Sc3CuO6 [P-1], on the lattice of Gd3CuO6
functional: M06-2X
computed minimum direct energy gap: 5.335 eV

ScSnSbTe4 [R3m], +1% uniaxial strain along [0001]
functional: optB88-vdW
computed minimum direct energy gap: 0.556 eV

MgCdZn4Se2Te4 [C222]
functional: DFT-HSE06
computed minimum direct energy gap: 2.072 eV

RuP4 [C222_1]
functional: LAK
computed minimum direct energy gap: 1.633 eV
experiment: RuP4 (r, CdP4 type, P21/c): band gap 0.38 eV (powder, 300 to 500 K, thermal gap, twice the resistivity activation energy, resistivity vs temperature)

Mg2TaN3 [Cmc21]
functional: DFT (LDA)
computed minimum direct energy gap: 3.122 eV

HfS3 [P2_1/m], +5.4% shear strain between [100] and [010]
functional: HSE06+D3
computed minimum direct energy gap: 1.736 eV
strain energy per atom: 6.944 meV/atom
τ: 2.008 GPa
experiment: HfS3 (monoclinic ZrSe3-type, P21/m): smallest direct gap 2.3 eV (nanostructure, UV-vis-NIR absorption)

SrTa2O6 [P-31m], on the lattice of BaTa2O6
functional: N12-SX
computed minimum direct energy gap: 6.133 eV
experiment: unstrained SrTa2O6 (orthorhombic, Pnma): band gap 4.4 eV

SrCaNI [P-6m2]
functional: DFT-r2SCAN
computed minimum direct energy gap: 2.598 eV

Sr2CdI6 [P-31m], at 1.5 GPa
functional: RS-DDH
computed minimum direct energy gap: 3.923 eV

CsSrTlI6 [P312]
functional: rSCAN
computed minimum direct energy gap: 1.314 eV

MgZn5S6 [P3m1]
functional: DD-PBE0+SOC
computed minimum direct energy gap: 3.737 eV

Li2Ta2SeS3 [P3m1], -0.75% uniaxial strain along [1-100]
functional: DFT-r2SCAN
computed minimum direct energy gap: 1.509 eV

wurtzite InP [P63mc], +1.5% uniaxial strain along [1-100], other dimensions held
functional: rMGGAC
remark: doubtful: the run may have ended in a false, metastable or unconverged electronic or spin state
computed minimum direct energy gap: 1.883 eV
experiment: InP (P63mc): band gap 1.42 eV (nanostructure, 300 K, photoluminescence)

ScAsSe3 [P2_1/m]
functional: DFT-HSE06
computed minimum direct energy gap: 1.182 eV

ZrPbPtS6 [P3m1]
functional: DD-RSH-CAM
computed minimum direct energy gap: 1.721 eV

Cu2SnCl6 [R3], -1.5% biaxial strain in the (0001) plane
functional: HSE06+D3(BJ)
computed minimum direct energy gap: 2.413 eV
strain energy per atom: 2.269 meV/atom
avg. in-plane stress (+ = tension): -1.121 GPa

ordered ZnSe0.5Te0.5 [P3m1], at 1 GPa
functional: DFT (LDA)
computed minimum direct energy gap: 0.322 eV
experiment: ZnSe0.5Te0.5 (alloy, F-43m) at ambient pressure: band gap 2.3 eV

β-Si3N4 [P63/m], -1% uniaxial strain along [0001]
functional: GFN1-xTB (tight binding)
computed minimum direct energy gap: 5.111 eV
experiment: unstrained Si3N4 (Fd-3m): band gap 5.05 eV

LuHAt2 [P6_3/mmc]
functional: HSE06+D3
computed minimum direct energy gap: 3.616 eV

HfZrTiS6 [Cm]
functional: DD-RSH-CAM
computed minimum direct energy gap: 1.561 eV

Hf2SnS3Se3 [P3m1], +1.5% biaxial strain in the (0001) plane
functional: BEEF-vdW
computed minimum direct energy gap: 0.831 eV

TiAuIn [F-43m], on the lattice of HfAuIn
functional: DFT (LDA)
computed minimum direct energy gap: 0.647 eV

Ga2AlB3N2P4 [Cm], -0.75% biaxial strain in the (001) plane
functional: DFT-PBEsol
remark: doubtful: the gap is so narrow that the bands may be crossed or inverted
computed minimum direct energy gap: 0.035 eV

W4Se5STe2 [P1]
functional: HSE06+D3(BJ)
computed minimum direct energy gap: 1.641 eV

Sc2H2FBr3 [P3m1]
functional: HSE06+D3
computed minimum direct energy gap: 4.104 eV

CsHS [I4/m]
functional: DFT-PBEsol
computed minimum direct energy gap: 3.338 eV

ordered Sc0.5Al0.5N [Pmmn]
functional: AM05
computed minimum direct energy gap: 0.795 eV

ferroelectric LiTaO3 [R3c], +4.5% biaxial strain in the (0001) plane
functional: DFT-PBEsol
computed minimum direct energy gap: 3.528 eV
experiment: unstrained LiTaO3 (R3c): smallest direct gap 4.9 eV (298 K)

SnO2 [I-4]
functional: GW (G0W0 from r²SCAN)
computed minimum direct energy gap: 4.824 eV
experiment: SnO2 (P42/mnm): band gap 3.7 eV (n-type)

In3Ga3PAs5 [Pmm2]
functional: DFT-HSE06
computed minimum direct energy gap: 0.740 eV
direction-averaged hole mass mh (harmonic mean): 0.110 mₑ

BeCdSi2As4 [I-4]
functional: DFT-HSE06
computed minimum direct energy gap: 1.844 eV

2H-WSe2 [P63/mmc], +0.5% uniaxial strain along [11-20]
functional: HSEsol
computed minimum direct energy gap: 1.893 eV
experiment: unstrained WSe2 (2H, P63/mmc): smallest direct gap 1.73 eV